Simulation summary

According to HSE06, a neutral Cu-on-Si antisite in LaCu<sub>2</sub>GeSi in I4mm (25-atom cell) has a density of electronic states g(E) within roughly 0.4 eV on either side of the Fermi level of 0.278 states/eV per atom.
At the N12 level, a (110) slab of Rb<sub>3</sub>As<sub>2</sub> in C2/c (6.3 Å film) shows a density of electronic states g(E) within roughly 0.2 eV on either side of the Fermi level of 0.571 states/eV per atom.
According to SOGGA, a neutral O interstitial in SrPdAg4 in P-6m2 (36-atom cell) (remark: doubtful) has a density of electronic states g(E) within roughly 0.4 eV on either side of the Fermi level of 0.267 states/eV per atom.
According to PBEsol, Mn<sub>2</sub>Fe<sub>3</sub>Ge<sub>3</sub> in R-3m (remark: doubtful) has a density of 9.074 g/cm^3, a mean NN distance of 2.450 Å, a lattice parameter a of 8.002 Å, a cell parameter along the c axis of 4.904 Å, an average distance between Mn and its 8 nearest neighbours of 2.451 Å and an average distance between Fe and its 8 nearest neighbours of 2.451 Å.
At the Stillinger-Weber (force field) level, ZnCdHg<sub>2</sub>Te<sub>4</sub> in P-42m shows a mean atomic volume of 32.4 Å3/atom.
At the HISS level, a (10-10) slab of Rb<sub>2</sub>LiCrBr<sub>6</sub> in P-3m1 (12.6 Å film) shows a valence band maximum below the vacuum level of 6.95 eV.
At the SevenNet-0 (machine-learned potential) level, Ti<sub>4</sub>CO in I4<sub>1</sub>md shows a formation energy of -1.23 eV atom⁻¹.
At the LDA level, Si4Ge3Sn in Cmm2 shows a computed occupied-unoccupied gap of 0.025 eV.
At the PBEsol level, a substitutional Sb impurity at the As site in Sc<sub>3</sub>AsS<sub>2</sub> in P-3m1 (1 in 4) shows a ΔE<sub>sub</sub> of 1.37 eV.
At the r2SCAN+SOC level, Ir6Zn3Al2Ga in Cmmm shows a formation energy of -0.55 eV atom⁻¹.
According to PBEsol, YZn<sub>2</sub>Ge<sub>2</sub> in Cmcm has a Debye temperature from elastic constants of 360.3 K.
According to r²SCAN, the (001) surface of TiNiP in Pnma (6.9 Å film) has a magnetic moment of 0.24 μB/atom.
According to r2SCAN+D3(BJ), InGaTeS in Pm has a formation energy of -0.53 eV atom⁻¹.
According to PBEsol+DMFT, a (100) slab of triclinic copper(II) tungstate in P-1 (13.9 Å film) (remark: not the ground state) has a computed bandgap energy of 0.00 eV. Experimentally, bulk CuWO4 (triclinic, wolframite-related, P-1) has a band gap of 2.3 eV (300 K, optical absorption).
At the r2SCAN+D3(BJ) level, a neutral Li interstitial in Sn4Ge3 in P1 (28-atom cell) shows a density of electronic states g(E) within roughly 0.4 eV on either side of the Fermi level of 0.129 states/eV per atom.
At the vdW-DF3-opt2 level, In<sub>5</sub>GaP<sub>2</sub>Sb<sub>4</sub> in Cm shows a density of electronic states g(E) within roughly 0.4 eV on either side of the Fermi level of 0.072 states/eV per atom.
At the PBEsol level, As substituting for N (site 4 of 4) in Nb4W3C3N4 in P3m1 (25% As) shows a density of electronic states g(E) within roughly 0.4 eV on either side of the Fermi level of 0.281 states/eV per atom.
According to r²SCAN, the (110) surface of AuCu in Pm-3m (4.3 Å film) has a mean NN distance of 2.614 Å, a film thickness (nucleus to nucleus) of 2.412 Å and a minimum interatomic distance of 2.614 Å.
At the HSE06 level, vesignieite BaH<sub>2</sub>Cu<sub>3</sub>V<sub>2</sub>O<sub>10</sub> in C2/m (remark: not the ground state; doubtful) shows a computed width of the largest electronic gap close to E<sub>F</sub> of 3.167 eV.
At the r²SCAN level, a substitutional Ba impurity at the Lu site in lutetium pyrosilicate in C2/m (1 in 6) shows a ΔE<sub>sub</sub> of 4.79 eV.
At the vdW-DF-cx level, a substitutional Au impurity at the Pt site in Ba<sub>4</sub>PtPd<sub>2</sub> in I-42d (1 in 4) (remark: doubtful: it includes the strain energy of another functional's geometry) shows a ΔE<sub>sub</sub> of 0.21 eV.
According to PBEsol, a (100) slab of Ag<sub>3</sub>Br<sub>2</sub>Cl<sub>2</sub> in P-1 (7.8 Å film) has a valence band maximum below the vacuum level of 6.32 eV.
According to PBEsol+SOC, a (100)-oriented surface of Cu₂DySi₂ in I4/mmm, tetragonal (film thickness 3.9 Å) has a density of electronic states g(E) within roughly 0.2 eV on either side of the Fermi level of 1.847 states/eV per atom, a maximum site-projected spin moment of 4.462 Bohr magnetons and a largest orbital moment magnitude on any atom of 3.360 Bohr magnetons.
At the PBEsol level, a (110) slab of Rb<sub>4</sub>HfTe<sub>4</sub> in I-42m (10.5 Å film) shows an E<sub>vac</sub> − E<sub>CBM</sub> of 1.94 eV.
At the OFR2 level, Pb substituting for Nb in A15 Nb3Pt in Pm-3n (8.33% Pb) shows a density of electronic states g(E) within roughly 0.4 eV on either side of the Fermi level of 0.878 states/eV per atom.
According to r2SCAN+SOC, a substitutional Pt impurity at the Ir site in A15 V<sub>3</sub>Ir (1 in 8) has a density of electronic states g(E) within roughly 0.4 eV on either side of the Fermi level of 0.766 states/eV per atom.
According to r²SCAN, ZrNbFe<sub>2</sub>P<sub>2</sub> in Pmn2<sub>1</sub> has a density of electronic states g(E) within roughly 0.4 eV on either side of the Fermi level of 0.585 states/eV per atom.
At the vdW-DF2 level, the (001) surface of CaPdIn2 in Cmcm (3.9 Å film) shows a workfunction of 3.66 eV.
At the PBEsol level, a neutral Ti-on-Hf antisite in Hf<sub>2</sub>Ti<sub>3</sub>Rh in R-3m (24-atom cell) shows an average nearest-neighbor outward relaxation at the defect site of -0.016 Å and a displacement d<sub>max</sub> of the most displaced host atom of 0.030 Å.
At the PBEsol level, a (112̄0)-oriented surface of SnRaF₆ in R3̄, rhombohedral (film thickness 11.3 Å) shows a mean NN distance of 2.083 Å, a film thickness (nucleus to nucleus) of 10.40 Å and a minimum interatomic distance of 1.963 Å.
According to HSE06, a (10-10) slab of potassium bismuth sulfide in P-3m1 (14.0 Å film) has a computed minimum direct band gap of 2.414 eV. In the lab, bulk KBiS2 (alloy, Fm-3m) shows a band gap of 1.23 eV (diffuse reflectance).
According to HSE06+D3(BJ), V<sub>2</sub>Te<sub>3</sub> in C2/m has a computed bandgap energy of 0.00 eV.